DFT results

compound, space group, case, theory, remark, result, measured
Li4Zn4AsP3, "P-43m, cubic", -, LAK, doubtful: it includes the strain energy of another functional's geometry, E_f -0.62 eV per atom, -
TeO3 (tellurium trioxide), "R-3c, rhombohedral", "N incorporated on the O sublattice, sublattice concentration 1/24", GGA-PBE, -, unit-cell edge length a 5.056 angstrom; c-axis lattice parameter 13.27 angstrom; mean dopant–neighbour distance over the 2 closest atoms 2.053 angstrom; relative variation of the volume per atom 0.624 %, -
Ru2Ni3Si10, Immm, -, r²SCAN, -, E_f -0.37 eV per atom, -
(11-20) SnGe2SeTe2 surface, "P3m1, trigonal", 4.2-Å-thick slab, GGA-PBEsol, -, mean nearest-neighbor separation 2.696 angstrom; slab thickness d between the centres of the outermost atoms 2.337 angstrom; shortest interatomic distance 2.557 angstrom, -
AlB3N2P2, "P21/m, monoclinic", -, PBE+D3(BJ), -, volume 12.8 Å³ per atom, -
Ga3P2As, "P3m1, trigonal", "Si incorporated on the P sublattice (site 2 of 2), sublattice concentration 1/8", GGA-PBEsol, -, unit-cell edge length a 3.897 angstrom; c-axis lattice parameter 9.598 angstrom; mean dopant–neighbour distance over the 4 closest atoms 2.375 angstrom; relative variation of the volume per atom 0.645 %, -
IrPt7, "Cmmm, orthorhombic", -, GGA-PBE, -, density of states within about 0.4 eV of the Fermi energy 1.464 states/eV per atom, -
ordered In0.6Al0.4N, "R3m, rhombohedral", "Pb incorporated on the In sublattice (site 2 of 3), sublattice concentration 1/12", PBE0, doubtful, total spin magnetic moment of the cell 0.250 Bohr magnetons; maximum site-projected spin moment 0.088 Bohr magnetons, -
ScInAl2O6, "R3, rhombohedral", -, GGA-PBEsol, -, compression modulus 186 GPa, -
TaP4, P4/mmm, -, GGA-PBEsol, -, E_f -0.29 eV per atom, -
fcc platinum, -, -, GGA-PBE, -, volume 15.6 Å³ per atom, volume = 15.08 Å³/atom (diffraction)
antifluorite sodium oxide, -, -, HSE06@PBE, -, computed minimum direct band gap 3.501 eV, -